Compound; Space group; System; Functional; Volume [Å3/atom]; measured
Ga5PAs3Sb; Imm2; -; DFT (PBEsol); 23.2; -
ScYRb2Se3S; Pm; -; hybrid DFT (HSE06); 28.3; -
orthorhombic NiGe; Pnma; +1.6% biaxial strain in the (010) plane; DFT (PBEsol); 13.2; unstrained NiGe (Pnma): volume = 13.40 Å³/atom (diffraction)
B3P2Sb; Imm2; [100] axis strained uniaxially by +2.4%; DFT (r2SCAN); 13.8; -
NbK3Se4; I-43m; -; DFT (PBEsol); 31.3; -
AgCaTeI; R-3m; -; HSE06+D3; 32.9; -
TiAg4Te4; I-42m; -4.5% (110) biaxial strain; HISS+SOC; 28.2; -
GaBr2I; P6_3/mmc; -; DFT (PBEsol); 38.4; -
berndtite (SnS2); P-3m1; -; r2SCAN+D3(BJ); 23.0; -
MoV5; Cmmm; -; DFT (r2SCAN); 13.6; -
La3C2; P-3m1; -; DFT (r2SCAN); 25.9; -
ScZnCuSe3; Cm; -; DFT (LDA); 22.4; -
PtTa7; I4/mmm; [100] axis strained uniaxially by -0.5%; DFT (r2SCAN); 17.5; -
InAl3P2SbAs; Cm; -; hybrid DFT (HSE06); 24.3; -
ZrBaO3; Imma; -; hybrid DFT (HSE06); 14.7; ZrBaO3 (Pm-3m): volume = 14.73 Å³/atom (diffraction)
Al4Co3Ru; P4/mmm; -; DFT (LDA); 11.5; -
ScLu2Li3Se6; P-31m; -; DFT (r2SCAN); 21.8; -
Au5Ta; C2/m; +3% (001) biaxial strain; CHGNet 0.3.0 (machine-learned potential); 18.6; -
RhPdZnAl; P4mm; -; MACE-MPA-0 (machine-learned potential); 14.0; -
MgCa2F6; I4/mmm; -; DFT (r2SCAN); 12.2; -
Ti3AuN; P63/mmc; -; DFT (PBEsol); 13.7; -
H2GaBr5; P1; -; r2SCAN+D3(BJ); 27.4; -
ZnBa2TeO6; Fm-3m; -; DFT (PBEsol); 13.4; -
LiHSe; Cc; [001] axis strained uniaxially by -0.8%; hybrid DFT (HSE06); 18.3; -
Bi2In2Se5; P-3m1; -1.5% (0001) biaxial strain; rVV10; 28.1; -
Al2Co3Zn; P4/mmm; -; DFT (PBEsol); 11.2; -
La2YNi2; Cmmm; -; DFT (r2SCAN); 25.0; -
H8N2IBr; P4mm; -; r2SCAN+rVV10; 12.1; -
SnLaZn; I4/mmm; -; DFT (r2SCAN); 26.5; -
IrCo2V3; C2/m; -; DFT (r2SCAN); 12.2; -
InB3Sb2As2; Amm2; -; DFT (PBEsol); 19.0; -
AgYO2; P6_3/mmc; -; DFT (r2SCAN); 16.5; -